First-principles data

RPA@r²SCAN predicts that MoW₃ (Immm) has an E_f of 0.00 eV/atom.
MS-B86bl predicts that Ga₂Ru₃Ta (P4/mmm) has a volume of 14.3 A^3/atom.
HSE06 predicts that Al5P2AsSb2 (I-4m2) has a calculated band-gap energy of 1.43 eV.
HSE06 gives Al₃AsGaN₃ (Pm) a volume of 13.1 A^3/atom.
PET-OMAD-S (machine-learned potential) gives KS₃Tl (Cmc2₁) a volume of 25.4 A^3/atom.
DD-PBE0 predicts that BBr₃ (P6₃/m) has a calculated direct gap E_g,dir of 7.298 eV.
r²SCAN predicts that Ba₂CuO₆Te (I4/mmm) has an E_f of -2.00 eV/atom.
PBEsol+DMFT predicts that GaLaNi (P6̄m2) has a largest paramagnetic-state d-shell local moment at long times of 0.061 μ_B, a highest instantaneous on-site magnetic moment of the d electrons of 1.014 μ_B and an effective mass enhancement of 1.159.
PET-OMat-S (machine-learned potential) predicts that Ge₃Sb₄ (Fd3̄m) has an E_f of 0.28 eV/atom.
HSEsol+SOC gives Al4BAs3Sb2 (Cm) (on the lattice of Ga4BAs3Sb2) a calculated direct gap E_g,dir of 1.260 eV.
HSE06 predicts that CaN₃Ti₂ (Immm) has a calculated band-gap energy of 0.00 eV.
MACE-MPA-0 (machine-learned potential) predicts that K₂Li₂O₄Th (C2/m) (remark: without LO-TO splitting) has a highest Γ-point phonon frequency of 534 cm⁻¹.
r²SCAN predicts that H₃LiMg (R3c) (+1.5% shear strain between [11-20] and [1-100]) (remark: without LO-TO splitting) has a highest Γ-point phonon frequency of 1430 cm⁻¹.
PET-OMat-S (machine-learned potential) predicts that N₄Ta₃V₃ (P4mm) has a G_H of 94.57 GPa, a Young's modulus (Voigt–Reuss–Hill average) of 256.1 GPa, an elastic tensor component C11 of 475.6 GPa, an elastic tensor component C12 of 255.9 GPa, an elastic tensor component C13 of 174.0 GPa and an elastic tensor component C33 of 478.0 GPa.
rMS-RPBEl gives AuIn₂ (Fm3̄m) a volume of 23.7 A^3/atom. As measured, it has a volume of 22.91 Å³/atom (diffraction).
PBEsol gives AgPtSb (F-43m) an E_f of -0.16 eV/atom.
r²SCAN predicts that RbCdYBr5Cl (P1) (-1% uniaxial strain along [001]) has a calculated band-gap energy of 3.97 eV.
PBEsol predicts that F₆SrTe (C2/m) has an E_f of -2.77 eV/atom.
r²SCAN predicts that Fe₃PbSn₂ (P6̄m2) has an average DOS within approximately ±0.2 eV of the Fermi level of 0.505 states/eV per atom, a degree of spin polarisation around E_F of -16.19 % and a maximum local spin moment of 2.715 μ_B.
r²SCAN+rVV10 predicts that CrB3 (R-3m) (remark: doubtful: it includes the strain energy of another functional's geometry) has an E_f of -0.19 eV/atom.
r²SCAN+D3(BJ)-ATM gives Li₂SSc₂Te₃ (C2) a volume of 30.1 A^3/atom.
AK13 predicts that Ag3SF (R3) has a calculated direct gap E_g,dir of 1.492 eV.
rSCAN predicts that LaPdSb (F4̄3m) has a harmonic mean of the directional hole effective masses of 0.175 m_e.
r²SCAN gives Pb₂SeTe₂Zn (I4̄m2) a density of 5.940 g/cm³, an avg. NN distance r_NN of 2.819 Å, a lattice parameter a of 4.581 Å, a cell parameter along the c axis of 21.68 Å and a mean distance between the lead site and the 4 closest atoms of 3.044 Å.
LDA gives Ba2PdO4 (Cmmm) a lowest optical phonon frequency at Γ (imaginary shown as negative) of 70.43 cm⁻¹.
TPSS gives KBeP (P63/mmc) a harmonic mean of the directional hole effective masses of 0.429 m_e.
r²SCAN predicts that Ca₂GaInN₂ (P4mm) (at 9 GPa) has a lattice parameter a of 3.490 Å, a cell parameter along the c axis of 7.659 Å, a density of 5.211 g/cm³, an avg. NN distance r_NN of 2.068 Å, a shortest Ca nearest-neighbour distance of 2.316 Å and a d_max from Ca to its first coordination shell of 2.474 Å.
HSE06 predicts that Ga₂Mg₃O₆ (R3m) has a calculated band-gap energy of 4.22 eV.
SevenNet-0 (machine-learned potential) gives Be2Zn3CdTe6 (P1) an incompressibility of 46 GPa.
rVV10 predicts that F₆FeNO₂ (Cmmm) (at 6 GPa) has a volume of 10.5 A^3/atom.
r²SCAN gives ClCs₂H₃Pd (Amm2) an electron effective mass m* of 0.45 m_e.
PBEsol+U gives La₂O₆SrTi (R3̄) a harmonic mean of the directional hole effective masses of 1.527 m_e.